Calculated properties

With GFN1-xTB (tight binding), we obtain for GaAl₃PSbAs₂ [Pm, no. 6] a frequency of the highest optical mode at Γ in the computed cell of 412.1 cm-1.

Calculations on Mg₃S₂Se [P31m, no. 157] with PET-MAD-S 1.6 (machine-learned potential) yield a mean atomic volume of 23.9 Å³/atom.

Calculations on Cd₂HgCl₆ [C2/m, no. 12] with PET-OMat-S+D3(BJ) (machine-learned potential) yield a mean atomic volume of 25.5 Å³/atom.

With DFT (LDA), we obtain for a neutral Sc-on-Ru antisite in ScRuP [P-62m] (27-atom cell, from the pure elements) (remark: doubtful: it includes the strain energy of another functional's geometry) a formation energy E_f of 0.39 eV.

With RPBE, we obtain for the (100) surface of MgTe₃ [P4̄2₁m, no. 113] (11.7 Å film) (remark: doubtful: it includes the strain energy of another functional's geometry) a surface energy per unit area of -0.12 J/m2.

Calculations on the (001) surface of rocksalt ZrN [Fm3̄m, no. 225] (11.4 Å film) with DFT (LDA) (remark: doubtful: it includes the strain energy of another functional's geometry) yield a surface energy per unit area of 1.83 J/m2.

With DFT-PBE, we obtain for a (100) film of Mn2As (about 7 Å thick) an electron work function of 4.07 eV.

Calculations on a neutral Sc-on-In antisite (Sc_{In}) (site 1 of 3) in ScInN₂ [P3m1, no. 156] (36-atom cell, from the pure elements) with MACE-MPA-0 (machine-learned potential) yield a formation energy E_f of -4.44 eV.

Calculations on the (11-20) surface of BaPtSb [P-6m2] (6.8 Å film) with DFT-PBE (remark: doubtful: it includes the strain energy of another functional's geometry) yield a surface energy per unit area of 0.69 J/m2.

Calculations on a neutral Si monovacancy (V_{Si}) in Si₂GeSn [P4̄m2, no. 115] (under +2.4% of biaxial strain in the (001) plane, 32-atom cell) with DFT (LDA) yield a mean outward relaxation of the nearest neighbours around the defect of -0.225 Å and a largest host-atom relaxation distance of 0.363 Å.

With AM05, we obtain for the (311) surface of Sr [Im-3m] (6.5 Å film) an electron work function of 0.97 eV. Experiment gives Sr (Fm-3m) a work function of 2.59 eV (experimental value quoted from Michaelson's 1977 compilation).

With DFT (LDA), we obtain for Mg₂ZnCd₃O₆ [Cm, no. 8] (remark: doubtful: it includes the strain energy of another functional's geometry) an excess enthalpy over a mechanical mixture of Cm MgZn₂O₃ and Cm MgCd₂O₃ of 11.58 meV atom⁻¹.